First-principles data

[RPBE] UN (Fm-3m): net magnetic moment = 0.70 μB/atom
[r2SCANh] Heusler Co2TiSn: net magnetic moment = 0.50 μB/atom; vs observed: saturation moment per atom 0.472 μB (Heusler, L2_1)
[RPBE] HoMnO3 (P63cm) (remark: 4f moments left out): net magnetic moment = 0.27 μB/atom
[SCAN] Th3P4-type Nd3Te4 (remark: 4f moments left out): net magnetic moment = 0.00 μB/atom
[rev-vdW-DF2] cerium(III) vanadate (I41/amd): net magnetic moment = 0.17 μB/atom
[rVV10] cerium hexaboride (Pm-3m): net magnetic moment = 0.00 μB/atom
[HSE06] ferrous chromite (Fd-3m) (remark: in its own antiferromagnetic order): net magnetic moment = 0.00 μB/atom; vs observed: saturation moment per atom 0.1143 μB (powder)
[r2SCAN] Ti4Ni2O (Fd-3m): net magnetic moment = 0.43 μB/atom
[vdW-DF2] Li3NiCoMnO6 (C2): net magnetic moment = 0.08 μB/atom
[HSEsol] scacchite (manganous chloride) (remark: in its own antiferromagnetic order): net magnetic moment = 0.00 μB/atom
[PBE] rock-salt VO (Fm-3m) (remark: in its own antiferromagnetic order): net magnetic moment = 0.00 μB/atom
[r2SCAN+D4] tongbaite (trichromium dicarbide) (remark: in its own antiferromagnetic order): net magnetic moment = 0.00 μB/atom
[optB88-vdW] Co2Al5 (P63/mmc): net magnetic moment = 0.00 μB/atom
[vdW-DF2] Heusler Co2MnSi (Fm-3m): net magnetic moment = 1.25 μB/atom; vs observed: saturation moment per atom 1.242 μB (L2_1 Heusler, 5 K, SQUID magnetometry)
[optB86b-vdW] rhombohedral trinickel disulphide: net magnetic moment = 0.00 μB/atom
[AM05] YbAgGe (P-62m): net magnetic moment = 0.00 μB/atom
[revPBE+D3] K2EuGeSe5 (P21/c) (remark: in its own antiferromagnetic order): net magnetic moment = 0.00 μB/atom
[RPBE] Heusler Ru2MnGa (remark: in its own antiferromagnetic order): net magnetic moment = 0.00 μB/atom
[RPBE] Pb2(VO)3(SeO3)5 (Pnma) (remark: it relaxed far from the starting structure; in its own antiferromagnetic order): net magnetic moment = 0.00 μB/atom
[vdW-DF-cx] europium diselenide (I4/mcm) (remark: in its own antiferromagnetic order): net magnetic moment = 0.00 μB/atom; vs observed: saturation moment per atom 2.333 μB (tetragonal, single crystal, in a saturating field, 2 K, isothermal magnetisation)
[MS2] Td-tungsten(IV) telluride: net magnetic moment = 0.00 μB/atom
[PBE+D3] CsCl-type TiFe: net magnetic moment = 0.00 μB/atom
[PBEsol] Tl2CeP2S7 (P21/c) (remark: in its own antiferromagnetic order): net magnetic moment = 0.00 μB/atom
[revPBE+D3] tetragonal spinel zinc manganese oxide (remark: in its own antiferromagnetic order): net magnetic moment = 0.00 μB/atom